1. Al6Si5 (space group R-3c): TPSSh calculated direct gap Eg,dir 1.516 eV
2. C15H26O3S (space group P1): rVV10 calculated direct gap Eg,dir 4.279 eV
3. Ba3HfSnO7 (space group I4mm): evGW0@r2SCAN calculated direct gap Eg,dir 5.152 eV
4. MgZn5S6 (space group C222), -1% [001] uniaxial strain: evGW0@PBEsol calculated direct gap Eg,dir 3.720 eV, optical transition energy (median) 7.834 eV
5. BiSbSe3 (space group P21/m): GW (G₀W₀@r2SCAN) calculated direct gap Eg,dir 0.906 eV
6. Pb2ScBiSn2O9 (space group Cmmm): hybrid DFT (HSE06) calculated direct gap Eg,dir 3.125 eV, optical transition energy (median) 6.713 eV
7. YSc4InN6 (space group P3m1): r2SCAN+rVV10 calculated direct gap Eg,dir 1.501 eV
8. YLuCl2Br4 (space group C2), ε_biax = +1.5% in the (001) plane, all other strains zero: rev-vdW-DF2 calculated direct gap Eg,dir 3.869 eV
9. YScTl2Se4 (space group P2/m): hybrid DFT (HSE06) calculated direct gap Eg,dir 1.655 eV, arithmetic mean of the Voigt and Reuss shear moduli 25.80 GPa, isotropic Young's modulus in the Voigt–Reuss–Hill (VRH) scheme 64.64 GPa, Poisson's ratio νH in the Hill approximation 0.253, longitudinal acoustic velocity (polycrystalline average) 3.483 km/s, transverse elastic wave velocity in the polycrystal 2.003 km/s
10. LaAlTeSe (space group Pm), -2.25% [010] uniaxial strain: hybrid DFT (HSE06) calculated direct gap Eg,dir 1.190 eV, ΔE vs. the undeformed cell 3.263 meV atom⁻¹, uniaxial stress (tension positive) -1.715 GPa
11. C9H5N (space group P-1): r2SCAN+rVV10 calculated direct gap Eg,dir 3.153 eV
12. LiBi4Sb3O14 (space group C2/c): hybrid DFT (HSE06) calculated direct gap Eg,dir 3.730 eV
13. Ga3Al5P7As (space group R3m): DFT (r2SCAN) calculated direct gap Eg,dir 2.160 eV
14. Ge2N2O (space group Cmc21), -2% [010] uniaxial strain: PBE0@PBE calculated direct gap Eg,dir 5.204 eV
15. C6Al2Cl10N2S4 (space group P-1), pressurized to 6 GPa: r2SCAN+rVV10 calculated direct gap Eg,dir 1.041 eV
16. α-cristobalite SiO2: GLLB-SC calculated direct gap Eg,dir 9.832 eV; vs experiment: SiO2 (P42/mnm): optical gap 8.75 eV (single crystal, 290 K, optical absorption threshold)
17. HfTiGe2O8 (space group I-4), -1.6% isotropic strain within the (001) plane: hybrid DFT (HSE06) calculated direct gap Eg,dir 4.495 eV, optical transition energy (median) 9.880 eV
18. LiSeAsS (space group Cm), +1% isotropic strain within the (100) plane: MN12-SX calculated direct gap Eg,dir 1.100 eV, optical transition energy (median) 1.874 eV
19. Cs2PbTe2 (space group Ibam), -1.2% isotropic strain within the (001) plane: GW (G₀W₀@r2SCAN) calculated direct gap Eg,dir 2.620 eV
20. Sr2TeBr2 (space group R-3m): DFT (LDA) calculated direct gap Eg,dir 3.033 eV
21. Ge6SSe3Te2 (space group P3m1): DFT (PBEsol) calculated direct gap Eg,dir 0.335 eV
22. Cl (space group Cmce), pressurized to 1.5 GPa: HSE06+D3 calculated direct gap Eg,dir 4.287 eV
23. monoclinic Cu2SiS3: PBEsol+U calculated direct gap Eg,dir 1.752 eV; vs experiment: band gap 2.56 eV (powder)
24. CsHg2TlTe4 (space group I222): DFT (PBEsol) calculated direct gap Eg,dir 0.981 eV